Within r²SCAN, Ni<sub>2</sub>CuIn in #139 is found to have a V/N of 12.9 A^3/atom.

ordered Zr<sub>13.5</sub>Ti<sub>0.5</sub>Te<sub>13</sub> in #187 was studied in r²SCAN, where its V/N equals 24.3 A^3/atom.

Within r²SCAN+rVV10, KBa<sub>2</sub>O in #67 (spin-unpolarized) is found to have a V/N of 54.6 A^3/atom.

Ti<sub>5</sub>CN<sub>4</sub> in #166 was studied in r²SCAN, where its V/N equals 9.6 A^3/atom.

Within r²SCANh, ScIn3S6 in R3 is found to have a V/N of 21.9 A^3/atom.

Mo<sub>2</sub>MnB<sub>2</sub> in #127 was studied in r²SCAN, where its V/N equals 10.7 A^3/atom.

cubic NiAs<sub>2</sub> was studied in r²SCAN, where its V/N equals 15.8 A^3/atom. Measurements on it find a volume of 16.01 Å³/atom (diffraction).

Within r²SCAN+rVV10, AgAu<sub>4</sub> in #87 is found to have a V/N of 17.2 A^3/atom.